Computed values

[PBE] Fe2CoNi [Pmmm, No. 47], (110)-oriented surface, d_slab = 8.2 Å: net spin moment = 1.93 μB/atom
[PBEsol] h-zirconium ruthenium phosphide [P-62m, No. 189], (10-10)-oriented surface, d_slab = 11.1 Å: E_vac − E_F = 3.56 eV
[PBE+D3(BJ)] GeSiO4 [Cmmm], (100) surface, 9.1 Å film: conduction band minimum below the vacuum level = 5.30 eV
[LDA] 1T-chromium ditelluride [P-3m1, No. 164], nanosheet, 1L: net spin moment = 0.81 μB/atom
[r²SCAN] Ba2H3NSe6 [P-62m]: mean atomic volume = 24.7 Å³ per atom
[HSE03] Ba2LaNbO6 [C2/m, No. 12], neutral oxygen vacancy defect (4-fold site), 40-site supercell (remark: doubtful): total magnetization of the cell = 0.500 Bohr magnetons, highest spin magnetic moment among all atomic sites = 0.054 Bohr magnetons
[PBE] NiAs2O6 [P-31m], (11-20) surface, 9.7 Å film: surface energy σ = 1.00 J/m^2
[PBEsol] ordered TiSi0.875Ge0.125 [C2/m, No. 12], arsenic substituting for silicon (site 3 of 4), 1 out of 14: lattice parameter along the a axis = 8.647 Å, cell length b = 7.192 Å, c-axis length = 8.384 Å, average distance from the dopant site to its 12 nearest neighbors = 2.799 Å, volumetric strain based on volume per atom = 1.757 %
[PBEsol] ordered In0.25Ga0.75P [Cm, No. 8], (010)-oriented surface, d_slab = 7.8 Å: conduction band minimum below the vacuum level = 4.16 eV
[PET-OMat-S (machine-learned potential)] NbW3S5Te3 [Cm, No. 8] (remark: doubtful: it includes the strain energy of another functional's geometry): enthalpy of mixing ΔH_mix from the Cm end members W4S5Te3 and Nb4S5Te3 = -0.441 meV atom⁻¹
[r²SCAN] PbBi [P4/mmm, No. 123], (110)-oriented surface, d_slab = 10.0 Å: surface energy σ = 0.34 J/m^2
[PBE] PtCoNi2Al4 [P4mm, No. 99]: theoretical band gap = 0.00 eV
[PBE] Hg2ZnS3 [P3m1, No. 156], neutral mercury vacancy defect (site 1 of 2), 24-site supercell: mean outward NN displacement Δr around the defect = -0.144 Å, largest displacement of a host atom = 0.180 Å
[PBE+D3(BJ)] stishovite (silicon dioxide), (110)-oriented surface, d_slab = 14.8 Å: ionization potential (IP) = 8.02 eV; vs lab value: SiO2 (amorphous): ionisation energy 9.4 eV
[MACE-MPA-0 (machine-learned potential)] CaGaSi3 [Fmm2, No. 42] (remark: doubtful: it relaxed to a cell whose proportions differ from the given one's by over 8%): formation energy per atom = -0.12 eV atom⁻¹
[r2SCAN+rVV10] lanthanum zirconium oxide pyrochlore: Hill shear modulus = 90.43 GPa, Young's modulus E in the Hill approximation = 231.1 GPa, C11 = 285.5 GPa, C12 = 117.5 GPa, C44 = 94.97 GPa; vs lab value: shear modulus 94.2 GPa (pyrochlore, ceramic, 298 K, fully dense value, ultrasonic pulse-echo), Young's modulus 236.2 GPa (polycrystal, 95.5% dense, pulse-echo)
[PBE+D3(BJ)] HfSSe [P3m1, No. 156], antimony substituting for hafnium, 1 out of 9: ΔE_sub = 4.25 eV
[RPBE] rutile vanadium(IV) oxide, (100)-oriented surface, d_slab = 9.1 Å: E_vac − E_F = 5.51 eV; vs lab value: VO2 (P21/c): work function 4.81 eV
[r²SCAN] Mg3SbAs [Cmme, No. 67]: formation energy per atom = -0.50 eV atom⁻¹
[r2SCAN+D3(BJ)] Hg3Sb2S2Cl8 [C2/m, No. 12] (remark: doubtful): directionally averaged hole effective mass (harmonic mean) = 2.516 m_0
[r²SCAN] K2PbSiTe4 [C2/m, No. 12], (010)-oriented surface, d_slab = 10.5 Å: electronic DOS in a window of about ±0.2 eV centered on the Fermi energy = 0.345 states/eV per atom
[PBE] C54 titanium disilicide, manganese substituting for titanium, 1 out of 12: electronic DOS in a window of about ±0.4 eV centered on the Fermi energy = 0.368 states/eV per atom
[PBE+D3(BJ)] MoSSe [P-3m1, No. 164], nanosheet, 2 layers thick: ionization potential (IP) = 4.58 eV
[PBEsol] cubic Laves phase SrPt2: electronic DOS in a window of about ±0.4 eV centered on the Fermi energy = 0.561 states/eV per atom
[MACE-MPA-0 (machine-learned potential)] Hf3Mo2WN6 [P-62m, No. 189] (remark: doubtful: it relaxed to a cell whose proportions differ from the given one's by over 8%): Γ-point frequency of the computational cell's topmost phonon branch = 477.8 cm⁻¹
[PBEsol] IrPtGeSi [Pmc21, No. 26], (010)-oriented surface, d_slab = 18.2 Å: average distance from each atom to its closest neighbor = 2.418 Å, film thickness measured between the outermost atomic centers = 16.96 Å, shortest interatomic contact = 2.308 Å
[PBEsol] Ti2HfCN2 [I4/mmm, No. 139], (110)-oriented surface, d_slab = 8.8 Å: E_vac − E_F = 3.09 eV
[PBEsol] EuIn2Bi2 [P-3m1, No. 164], (10-10)-oriented surface, d_slab = 4.6 Å: highest spin magnetic moment among all atomic sites = 6.832 Bohr magnetons
[HSE06] nickel monosulfide [P42/mmc, No. 131], (101)-oriented surface, d_slab = 8.5 Å: ionization potential (IP) = 6.14 eV
[PBE+D3(BJ)] WMoSe2S2 [P3m1, No. 156]: calculated density = 7.512 g/cm³, average distance from each atom to its closest neighbor = 2.448 Å, lattice parameter along the a axis = 3.214 Å, c-axis length = 12.40 Å, Se–neighbour distance averaged over the 3 closest atoms = 2.529 Å, S–neighbour distance averaged over the 3 closest atoms = 2.408 Å
[LDA] Cu3In2AlO6 [C2/m, No. 12], (100)-oriented surface, d_slab = 14.3 Å: conduction band minimum below the vacuum level = 6.02 eV
[PBE+D3(BJ)] WMoS3Se [Cm]: formation energy per atom = -0.89 eV atom⁻¹